Within DFT-r2SCAN, VHfTaO6 (P42nm) is found to have a largest spin moment on one atom of 1.641 μB.
Within rev-vdW-DF2, Pb substituting for Sn in Pd9NiSn2 (P4/mmm) (1 in 4) (remark: doubtful) is found to have a largest spin moment on one atom of 0.099 μB.
Within DFT-r2SCAN, a fluorine dopant on an oxygen site (FO) (site 4 of 12) in BaPdI4O12 (P1, No. 1) (x_F = 4.17%) (remark: doubtful: the result may have an error that comes from the set-up or the analysis) is found to have a largest spin moment on one atom of 0.150 μB.
Within DFT-r2SCAN, K4MnCl6 (Im-3m, No. 229) is found to have a largest spin moment on one atom of 4.574 μB.
A neutral bismuth vacancy (VBi) in Sr2AlBiO6 (P21/c, No. 14) (40 atoms/cell) was studied in DFT-r2SCAN, where its largest spin moment on one atom equals 0.663 μB.
Within DFT-r2SCAN, a neutral H interstitial in RbScS2O8 (P-3) (36-atom cell) (remark: doubtful: two programs disagree under PBEsol) is found to have a largest spin moment on one atom of 0.850 μB.
Within DFT-r2SCAN, neutral antisite rhodium on the nickel sublattice (RhNi) (site 3 of 3) in Fe4RhNi3 (Pmma, No. 51) (32 atoms/cell) is found to have a largest spin moment on one atom of 3.165 μB.
A (11-20)-oriented surface of ilmenite-type NiTiO3 (d_slab = 5.0 Å) was studied in DFT-HSE06 (remark: not the ground state), where its largest spin moment on one atom equals 1.732 μB.
The (11-20) surface of NiCuF6 (R-3) (9.7 Å film) was studied in DFT-r2SCAN (remark: doubtful), where its largest spin moment on one atom equals 2.076 μB.
CsGdS2 (P63/mmc, No. 194) was studied in PBEsol+SOC (remark: doubtful), where its largest spin moment on one atom equals 6.734 μB and its largest orbital moment on one atom, in size equals 0.032 μB.
Within DFT-r2SCAN, trirutile-type NiTa2O6 is found to have a largest spin moment on one atom of 1.690 μB. Measurements on it find an ordered moment of 1.6 μB (for Ni, 1.5 K, neutron powder diffraction).
A (11-20)-oriented surface of La2ZnCrO6 (R-3, No. 148) (d_slab = 11.1 Å) was studied in HLE16, where its largest spin moment on one atom equals 3.159 μB.
Ca8Al11NiO26 (P-4, No. 81) was studied in r²SCAN+rVV10, where its largest spin moment on one atom equals 1.974 μB.
Within DFT-PBEsol, CsGdTe4 (P4/nbm, No. 125) is found to have a largest spin moment on one atom of 6.963 μB.
MnTa2F12 (P-1, No. 2) was studied in HSEsol, where its largest spin moment on one atom equals 4.450 μB.
K3NaFeCl6 (R-3c) was studied in N12, where its largest spin moment on one atom equals 3.432 μB.